DFT results

NaLiLu2O4 [R3m, No. 160] by HSE06 hybrid DFT -> calculated least direct gap 5.04 eV, density 7.12 g/cm³, energy above competing phases 39 meV/atom
SrSiAsP [I212121] by HSE06 hybrid DFT -> calculated band gap 1.63 eV
RbAg2VS4 [Ama2, No. 40], gap: HSE06, wavelength: 589, thickness: 500 by r2SCAN+rVV10 -> calculated Kane energy of the transition across the least direct gap 0.01 eV
KMn2Zn2As3 [Pmma, No. 51] by r2SCAN meta-GGA -> density 4.78 g/cm³, energy above competing phases 11 meV/atom, cohesive energy 2.84 eV/atom
HfFeCo2 [Fm-3m, No. 225] by r2SCAN meta-GGA -> density 10.67 g/cm³, cohesive energy 5.35 eV/atom, states at Fermi level 0.405 per eV per atom
Cs2Ag2GeTe4 [Ibam, No. 72] by r2SCAN+rVV10 -> density 5.62 g/cm³, energy above competing phases -1 meV/atom, cohesive energy 3.03 eV/atom
Rb3FeCl5 [I422, No. 97] by r2SCAN+U+rVV10 -> density 3.05 g/cm³, energy above competing phases 15 meV/atom
Ca3Cd4Si2 [Imm2, No. 44] by r2SCAN meta-GGA -> volume 23.5 Å³/atom
LaNiGeN [P4/nmm, No. 129] by r2SCAN meta-GGA -> density 7.36 g/cm³, energy above competing phases -79 meV/atom, cohesive energy 5.29 eV/atom, states at Fermi level 0.34 per eV per atom
BiCrTeO6 [P-31c, No. 163] by PBEsol+DMFT at 600 K -> magnetic ions' share of the states at the poorer edge of that gap 24 %
BiTeBr (bismuth telluride bromide) [P3m1, No. 156] by HSE06+D3 -> calculated band gap 1.59 eV; vs measured: band gap = 0.47 eV (295 K, indirect, absorption edge)
BiAsO4 (bismuth(III) arsenate) [P21/m, No. 11] by r2SCAN meta-GGA -> volume 14.9 Å³/atom; vs measured: BiAsO4 (P21/c): volume = 13.35 Å³/atom (diffraction)
ThOF2 (thorium oxydifluoride) [P63/mmc, No. 194] by r2SCAN meta-GGA -> density 9.14 g/cm³, cohesive energy 6.98 eV/atom; vs measured: ThOF2 (phase not stated): density = 9.1 g/cm³
LiHgO [R-3m, No. 166] by r2SCAN meta-GGA -> volume 14.9 Å³/atom
Mg2VWO6 [P1, No. 1] by r2SCAN+U -> volume 10.5 Å³/atom
CuBS2 [P-4m2, No. 115] by r2SCAN+rVV10 -> density 4.11 g/cm³, energy above competing phases 95 meV/atom, cohesive energy 4.50 eV/atom